{"compound": "Ba₂Si₃O₈", "space_group": "P2₁/c, No. 14", "method": "SevenNet-0+D3(BJ) (machine-learned potential)", "ΔEf [eV per atom]": -3.1, "measured": "formation enthalpy = -4194 kJ/mol (298 K, calorimetry)"}
{"compound": "Mn₄Pt₂CuAg", "space_group": "C222, No. 21", "method": "SevenNet-l3i5 (machine-learned potential)", "remark": "not the ground state", "ΔEf [eV per atom]": 0.0}
{"compound": "Pd₇GaAs₂", "space_group": "I4/mmm, No. 139", "method": "r²SCAN+SOC", "remark": "doubtful: it includes the strain energy of another functional's geometry", "ΔEf [eV per atom]": -0.4}
{"compound": "Hg₂SiGeO₆", "space_group": "R3̄, No. 148", "method": "PBEsol+D3", "ΔEf [eV per atom]": -1.7}
{"compound": "BaLaMg₅Si₃", "space_group": "Imm2, No. 44", "method": "SCAN+rVV10", "remark": "doubtful: it includes the strain energy of another functional's geometry", "ΔEf [eV per atom]": -0.3}
{"compound": "CaFAt", "space_group": "P4/nmm, No. 129", "method": "LDA", "remark": "doubtful: it includes the strain energy of another functional's geometry", "ΔEf [eV per atom]": -2.9}
{"compound": "Ir₁₂Sn₃Ge", "space_group": "P4̄2m, No. 111", "method": "PBEsol", "ΔEf [eV per atom]": 0.0}
{"compound": "Mg₂Zn₃Se₂Te₃", "space_group": "R3m, No. 160", "method": "r²SCAN+D3(BJ)-ATM", "remark": "doubtful: it includes the strain energy of another functional's geometry", "ΔEf [eV per atom]": -0.9}
{"compound": "Ni₂Ge₃O₈", "space_group": "C2/m, No. 12", "method": "LDA", "remark": "doubtful: it includes the strain energy of another functional's geometry", "ΔEf [eV per atom]": -1.5}
{"compound": "NbFe₂Te₃", "space_group": "P2₁/m, No. 11", "method": "HSE06", "remark": "doubtful: it includes the strain energy of another functional's geometry", "ΔEf [eV per atom]": -0.3}
{"compound": "Hf₃C₂", "space_group": "R3̄m, No. 166", "method": "PBEsol", "ΔEf [eV per atom]": -0.8}
{"compound": "YSc₂Al₆", "space_group": "P6/mmm, No. 191", "method": "PBEsol", "ΔEf [eV per atom]": -0.5}
{"compound": "Fr2ThI6", "space_group": "P-3m1", "method": "HSE06", "ΔEf [eV per atom]": -1.7}
{"compound": "CoNi₅", "space_group": "Cmmm, No. 65", "method": "r²SCAN+rVV10", "ΔEf [eV per atom]": 0.0}
{"compound": "Sr2IrPtSn4", "space_group": "Amm2", "method": "r2SCAN", "ΔEf [eV per atom]": -0.7}
{"compound": "Mg₈Ni₅PdCu₂", "space_group": "P2/m, No. 10", "method": "HSE06", "remark": "doubtful: it includes the strain energy of another functional's geometry", "ΔEf [eV per atom]": -0.2}
{"compound": "Ti₈TaWCo₆", "space_group": "I4/mmm, No. 139", "method": "TM", "remark": "doubtful: it includes the strain energy of another functional's geometry", "ΔEf [eV per atom]": -0.3}
{"compound": "Ti₄Co₂Al₅", "space_group": "P2/m, No. 10", "method": "MS-PBEl", "ΔEf [eV per atom]": -0.4}
{"compound": "Y₂Sc₆Sb₇As", "space_group": "Imm2, No. 44", "method": "TM", "remark": "doubtful: it includes the strain energy of another functional's geometry", "ΔEf [eV per atom]": -1.1}
{"compound": "TiRuP", "space_group": "P6̄2m, No. 189", "method": "PBEsol", "ΔEf [eV per atom]": -1.1}
{"compound": "CoTeMoO₆", "space_group": "P2₁2₁2, No. 18", "system": "2D form, 1-layer-thick film", "method": "HSE06", "remark": "not the ground state; doubtful: it includes the strain energy of another functional's geometry", "ΔEf [eV per atom]": -1.5}
{"compound": "Bi2Sb4STe8", "space_group": "Cm", "method": "LDA", "remark": "doubtful: it includes the strain energy of another functional's geometry", "ΔEf [eV per atom]": -0.2}
{"compound": "Li₃Zn₅Ag₆", "space_group": "Amm2, No. 38", "method": "LDA", "remark": "doubtful: it includes the strain energy of another functional's geometry", "ΔEf [eV per atom]": -0.1}
{"compound": "Ca₂SiGeO₆", "space_group": "Fm3̄m, No. 225", "method": "r²SCAN+D3(BJ)", "remark": "doubtful: it includes the strain energy of another functional's geometry", "ΔEf [eV per atom]": -2.8}